Computed values

formula & space group & system & theory & remark & result & expt. \\
\hline
MnVTa2 & P4/mmm, no. 123 & - & mBEEF & - & mean density of states in a window of roughly ±0.4 eV centred on EF 0.888 states/eV per atom & - \\
TiTa & P4/mmm, no. 123 & 3 + 3 superlattice & MS-B86bl & - & mean density of states in a window of roughly ±0.4 eV centred on EF 1.754 states/eV per atom & - \\
CuRuPdHf & P4/mmm, no. 123 & 1 + 1 superlattice & hybrid DFT (HSE06) & - & mean density of states in a window of roughly ±0.4 eV centred on EF 0.392 states/eV per atom & - \\
LuLaBaO2 & Pmmn, no. 59 & 2 + 2 superlattice & SevenNet-0 (machine-learned potential) & - & volume per atom 28 Å³/atom & - \\
Ru3AsP & P-3m1 & 2 + 2 superlattice & hybrid DFT (HSE06) & - & calculated Eg 0.0 eV & - \\
Cu2YLiP2 & P-3m1, no. 164 & - & DFT (r2SCAN) & - & enthalpy of formation -0.9 eV per atom & - \\
Rh3Ir3Gd2C2 & R-3m, no. 166 & 2 + 2 superlattice & DFT-PBEsol & - & volume per atom 14 Å³/atom & - \\
Li2RbTlTeSe & P4mm, no. 99 & 1 + 1 superlattice & DFT-PBEsol & - & enthalpy of formation -0.9 eV per atom & - \\
TlAgSe & P4/nmm & - & MS2 & - & volume per atom 25 Å³/atom & TlAgSe (Pnma): volume 25.11 Å³/atom (diffraction) \\
Pt2Co3Fe3 & Pmm2, no. 25 & 1 + 1 superlattice & MS-B86bl & doubtful: it includes the strain energy of another functional's geometry & enthalpy of formation -0.1 eV per atom & - \\
Ni3Ta2 & P4/nmm, no. 129 & - & DFT-PBEsol & - & mean density of states in a window of roughly ±0.4 eV centred on EF 0.526 states/eV per atom & - \\
Ga2SeS & P63mc & - & r2SCAN+D3(BJ) & - & harmonic mean of the directional hole effective masses 0.404 mₑ & - \\
CoMnSi & P6_3/mmc, no. 194 & - & MACE-MPA-0 (machine-learned potential) & - & enthalpy of formation -0.5 eV per atom & - \\
AlGa2BP3Sb & P3m1, no. 156 & 2 + 2 superlattice & revTPSS & - & mean density of states in a window of roughly ±0.4 eV centred on EF 0.167 states/eV per atom & - \\
RuPd5 & Cmmm, no. 65 & - & DFT-PBEsol & - & volume per atom 14 Å³/atom & - \\
ordered ZnSnP0.5Sb0.5Bi & P1, no. 1 & - & DFT-PBEsol & - & volume per atom 30 Å³/atom & - \\